{"formula": "CN–Si2Ge3Si1–F slab with an applied strain of +1% and electron doping of 1.8×10¹³ cm⁻²", "xc": "Quantum ESPRESSO (PBE, charged gate)", "Stark shift of the gap [meV]": -169, "gate voltage [V]": -1.91, "capacitance-equivalent thickness [nm]": 1.72}
{"formula": "PbSe3 (0 0 1)", "sg": "I4/mcm", "xc": "r²SCAN+rVV10", "work function [eV]": 5.80}
{"formula": "tetragonal BiOI (0 0 1)", "sg": "P4/nmm", "xc": "r²SCAN+rVV10", "semilocal ionisation energy [eV]": 6.55, "semilocal electron affinity [eV]": 4.54}
{"formula": "ZnAl2Te4", "sg": "I-42m", "xc": "HSE06+D3", "magnetic moment [μB per atom]": 0.00}
{"formula": "CsLi2Cl3", "sg": "I4/mmm", "xc": "r²SCAN+rVV10", "volume [Å³ per atom]": 23.5}
{"formula": "PbThF8", "sg": "P-4", "xc": "HSE", "calculated band gap [eV]": 5.03}
{"formula": "CaB2O4", "sg": "Pbcn", "xc": "DD-r²SCANH", "calculated band gap [eV]": 9.25}
{"formula": "DyNiZn", "sg": "P-62m", "xc": "r²SCAN", "density [g/cm³]": 9.12, "energy above competing phases [meV/atom]": 5, "states at Fermi level [per eV per atom]": 0.71}
{"formula": "ZnGaAlSe4 (1 0 0)", "sg": "I-4", "xc": "band alignment in G0W0 (on r²SCAN's bands)", "ionisation energy by G0W0 at the most stable face [eV]": 7.88}
{"formula": "Co7Al8", "sg": "P4/m", "xc": "BEEF-vdW", "calculated band gap [eV]": 0.00}
{"formula": "SiMe(tBu)2(OMe), 200 °C", "xc": "B3LYP-D3(BJ) energies with OrbMol vibrations in transition-state theory and a hole-coating simulation", "log10 of the slower surface's coated share": -6.06}
{"formula": "KH2PO4", "sg": "Fdd2", "xc": "r²SCAN", "hole self-trapping energy [eV]": 1.74, "depth of the self-trapped hole's level [eV]": 3.70}
{"formula": "CsS2", "sg": "Cm", "xc": "r²SCAN+rVV10", "density [g/cm³]": 3.29, "cohesive energy [eV/atom]": 3.15}
{"formula": "EuTl2As2", "sg": "R-3m", "xc": "r²SCAN+rVV10", "volume [Å³ per atom]": 29.0}
{"formula": "Rb2B9C2N7", "sg": "Cmcm", "xc": "r²SCAN", "volume [Å³ per atom]": 14.4}
{"formula": "RbTaWO6", "sg": "Imma", "experiment": "RbTaWO6 (Fd-3m): band gap 3.8 eV (powder)", "xc": "HSE", "calculated band gap [eV]": 4.23}
{"formula": "Cs2LiScCl6", "sg": "P-3m1", "xc": "r²SCAN+rVV10", "formation energy [eV per atom]": -2.46}
{"formula": "tetragonal LaOCl", "experiment": "formation enthalpy -1014 kJ/mol (powder, average of published experimental values)", "xc": "r²SCAN", "formation energy [eV per atom]": -3.51}
{"formula": "UPtAl", "sg": "P-62m", "xc": "r²SCAN", "volume [Å³ per atom]": 19.9}
{"formula": "BaOsO5", "sg": "R32", "xc": "r²SCAN+rVV10", "volume [Å³ per atom]": 14.5}
{"formula": "CoNiSi", "sg": "Pnma", "xc": "r²SCAN", "formation energy [eV per atom]": -0.42}
{"formula": "wurtzite-derived BeCN2", "xc": "r²SCAN", "formation energy [eV per atom]": -0.47}
{"formula": "Mg3Pd13Sb2", "sg": "I4/mmm", "xc": "r²SCAN", "formation energy [eV per atom]": -0.50}
{"formula": "Cs3As2Cl9", "sg": "R3m", "xc": "r²SCAN", "electronic permittivity by r2SCAN": 3.38}
{"formula": "BaIr2B2 (0 0 1)", "sg": "I4/mmm", "case": "another termination", "xc": "r²SCAN+rVV10", "surface energy [J/m²]": 1.32}
{"formula": "Si: the Si(001) surface with 3 Ge and 1 Si added, structure 437f9e", "xc": "Our DFT code (PBEsol)", "energy from the start [eV]": -1.28}
{"formula": "HfO2: monoclinic HfO2 with 1 C and 2 F added, structure f1b87f", "xc": "r²SCAN", "energy from the start [eV]": -3.16}
{"formula": "YZrSb", "sg": "I4/mmm", "xc": "r²SCAN+rVV10", "formation energy [eV per atom]": -0.96}
{"formula": "Al2O3: the α-Al2O3(0001) surface with 2 Al and 2 F added, and 1 O removed, structure e4b0b9", "xc": "Our DFT code (PBEsol)", "energy from the start [eV]": -0.04}
{"formula": "Ca2IrGaC6", "sg": "Pmmm", "xc": "r²SCAN", "formation energy [eV per atom]": -0.27}
{"formula": "BaNdAgS3", "sg": "Cmcm", "xc": "r²SCAN+rVV10", "density [g/cm³]": 5.34, "energy above competing phases [meV/atom]": -21}
{"formula": "crystal of CuInSe2 grown at anion share 1, copper share 0.75 and a temperature of 650 °C, with lithium doping of 10^18 per cm³", "xc": "Our DFT code (r²SCAN)", "acceptor level [eV]": 0.0386}